Calculated properties

1. BeCd3SeTe3 in Amm2, orthorhombic, in the unit cell of BeZn3SeTe3: WC calculated band gap 1.17 eV
2. Ag6SbPSe6 in R3, rhombohedral: PBEsol+D3(BJ) hole mass (harmonic mean over directions) 0.561 m_e
3. stannite copper zinc germanium sulfide, applied [001]–[100] shear of +1.5%: DFT (PBEsol) calculated smallest direct gap 0.437 eV [measured: unstrained Cu2ZnGeS4 (stannite, I-42m): band gap = 2.25 eV (300 K, direct)]
4. AlB2N3 in P63/m, hexagonal: r2SCAN+SOC (remark: doubtful: it includes the strain energy of another functional's geometry) formation energy -1.15 eV/atom
5. Co4Ga3Pb in R-3m, rhombohedral: hybrid DFT (HSE06) volume 13.1 Å³/atom
6. W2Pd3Pt3 in C222: hybrid DFT (HSE06) formation energy -0.21 eV/atom
7. Sc6PtS2 in P-62m: DFT (PBEsol) bulk modulus 92 GPa
8. UAsSe in P4/nmm: TASK magnetic moment 0.84 μB/atom [measured: saturation moment per atom = 0.43 μB (4.2 K, spontaneous moment from easy-axis magnetisation)]